{"formula": "CdCl2", "sg": "R-3m", "lab value": "band gap 6.4 eV (single crystal, near-normal-incidence reflectance)", "xc": "LDA", "calculated smallest direct gap [eV]": 3.575}
{"formula": "monoclinic Pt₂Pd₂GeSi₃", "sg": "Pm, no. 6", "xc": "LAK", "density of states within about 0.4 eV of the Fermi level [states/eV per atom]": 0.242}
{"formula": "lonsdaleite (C)", "case": "+2% (0001) biaxial strain", "lab value": "C (diamond, Fd-3m): band gap 5.47 eV (undoped)", "xc": "HSE06@PBE", "calculated band gap [eV]": 4.48}
{"formula": "pre-perovskite PbTiO₃", "sg": "I4/m, no. 87", "lab value": "PbTiO3 (distorted CaTiO3 type, P4mm): formation enthalpy -286.5 kcal/mol (298 K)", "xc": "GGA-PBEsol", "formation energy [eV per atom]": -2.39}
{"formula": "rhombohedral Ge₂SiC", "sg": "R3m, no. 160", "xc": "GFN1-xTB (tight binding)", "volume [Å³ per atom]": 17.1}
{"formula": "Na2Br3", "sg": "R-3c", "xc": "GGA-PBEsol", "formation energy [eV per atom]": -1.17}
{"formula": "spinel Co₃S₄", "case": "under uniaxial strain of -0.75% in the [001] direction", "xc": "GGA-PBEsol", "calculated band gap [eV]": 0.00}
{"formula": "Mg7Mn", "sg": "Fm-3m", "case": "on the lattice of Mg7Ti", "xc": "WC", "net magnetic moment [μB per atom]": 0.46}